Within DFT-PBEsol, Mo6PbS8 (R-3) (-3% biaxial strain in the (0001) plane) (remark: doubtful) is found to have an electronic DOS in a window of about ±0.4 eV centered on the Fermi energy of 0.433 states/eV per atom. Within WC, CoNi4Si10 (R-3m) is found to have an electronic DOS in a window of about ±0.4 eV centered on the Fermi energy of 0.225 states/eV per atom. LuBa2Cu3O6 (P4/mmm) (+2% equibiaxial strain in (110)) was studied in DFT-r2SCAN, where its electronic DOS in a window of about ±0.4 eV centered on the Fermi energy equals 0.408 states/eV per atom, its energy relative to the unstrained structure equals 6.896 meV/atom and its mean biaxial stress (tension positive) equals 3.554 GPa. Within DFT-PBE, Zr2Co21B6 (Fm-3m) is found to have an electronic DOS in a window of about ±0.4 eV centered on the Fermi energy of 1.079 states/eV per atom, a spin polarization P close to the Fermi level of -46.18 % and a max. atomic spin moment ms of 1.650 μB. TeMo3O12 (Pm) was studied in DFT (LDA) (remark: doubtful), where its electronic DOS in a window of about ±0.4 eV centered on the Fermi energy equals 0.095 states/eV per atom. Within DFT-PBE, Te (P4/mmm) is found to have an electronic DOS in a window of about ±0.4 eV centered on the Fermi energy of 0.572 states/eV per atom. A free-standing 2D crystal of Cl was studied in rev-vdW-DF2, where its electronic DOS in a window of about ±0.4 eV centered on the Fermi energy equals 0.514 states/eV per atom. Within PBE+D3(BJ), Li4Ga4S3Se5 (P3m1) is found to have an electronic DOS in a window of about ±0.4 eV centered on the Fermi energy of 0.321 states/eV per atom. Within WC, Ti4V3N7 (C2/m) is found to have an electronic DOS in a window of about ±0.4 eV centered on the Fermi energy of 0.487 states/eV per atom. TiAl2N3 (Cmcm) was studied in DFT-PBEsol, where its electronic DOS in a window of about ±0.4 eV centered on the Fermi energy equals 0.243 states/eV per atom. HfTi2Nb3C5N (Cm) (strained +2.25% in shear between [001] and [010]) was studied in DFT-PBE, where its electronic DOS in a window of about ±0.4 eV centered on the Fermi energy equals 0.298 states/eV per atom, its energy relative to the unstrained structure equals 3.787 meV/atom and its shear stress τ equals 4.917 GPa. Within DFT-r2SCAN, RuCo3Si8 (R-3m) (+2.4% biaxial strain parallel to (0001), zero out-of-plane strain) is found to have an electronic DOS in a window of about ±0.4 eV centered on the Fermi energy of 0.366 states/eV per atom, an energy relative to the unstrained structure of 19.48 meV/atom and a mean biaxial stress (tension positive) of 9.421 GPa. Within DFT-PBE, TaWMo4P6 (Pmm2) (+1.6% equibiaxial strain in (010)) is found to have an electronic DOS in a window of about ±0.4 eV centered on the Fermi energy of 0.425 states/eV per atom. TiMoAl2 (Amm2) was studied in optB88-vdW, where its electronic DOS in a window of about ±0.4 eV centered on the Fermi energy equals 0.766 states/eV per atom. NbZrSi2O8 (P-4m2) was studied in optB88-vdW (remark: doubtful), where its electronic DOS in a window of about ±0.4 eV centered on the Fermi energy equals 0.224 states/eV per atom. Within r²SCAN+rVV10, SnPt3SSe7 (P3m1) (+0.8% biaxial strain in the (0001) plane) is found to have an electronic DOS in a window of about ±0.4 eV centered on the Fermi energy of 0.172 states/eV per atom. Within DFT-r2SCAN, Sn4Ge3Si5 (Cm) is found to have an electronic DOS in a window of about ±0.4 eV centered on the Fermi energy of 0.039 states/eV per atom. TaHf2Si3C6 (P3m1) was studied in DFT-PBEsol (remark: doubtful: the average over energy may be far from the value at the Fermi level itself, and can even change the other way), where its electronic DOS in a window of about ±0.4 eV centered on the Fermi energy equals 0.177 states/eV per atom. Nb3AlC2 (P63/mmc) was studied in WC, where its electronic DOS in a window of about ±0.4 eV centered on the Fermi energy equals 0.289 states/eV per atom. Within vdW-DF-C09, Li2AgBi (P4/mmm) (P4/mmm order with 67% unlike pairs) (remark: doubtful) is found to have an electronic DOS in a window of about ±0.4 eV centered on the Fermi energy of 0.293 states/eV per atom. CoPt3Ni2 (P2/m) was studied in DFT-PBEsol, where its electronic DOS in a window of about ±0.4 eV centered on the Fermi energy equals 1.326 states/eV per atom, its spin polarization P close to the Fermi level equals -38.92 % and its max. atomic spin moment ms equals 1.892 μB. CuO2 (Fd-3m) (-1% equibiaxial strain in (001)) was studied in DFT-PBEsol, where its electronic DOS in a window of about ±0.4 eV centered on the Fermi energy equals 1.088 states/eV per atom and its max. atomic spin moment ms equals 0.000 μB. Within DFT-PBE, RbC8 (Fddd) (uniaxially strained by +2.4% along [010], zero transverse strain) (remark: doubtful) is found to have an electronic DOS in a window of about ±0.4 eV centered on the Fermi energy of 0.191 states/eV per atom and an energy relative to the unstrained structure of 11.72 meV/atom. L10 FePd (AFM, alternating (100) planes) was studied in r²SCAN+rVV10, where its electronic DOS in a window of about ±0.4 eV centered on the Fermi energy equals 0.787 states/eV per atom and its max. atomic spin moment ms equals 3.238 μB. Experimentally, FePd (P4/mmm) has an ordered moment of 3.01 μB (for Fe, extrapolated from room temperature to 0 K, by neutron diffraction).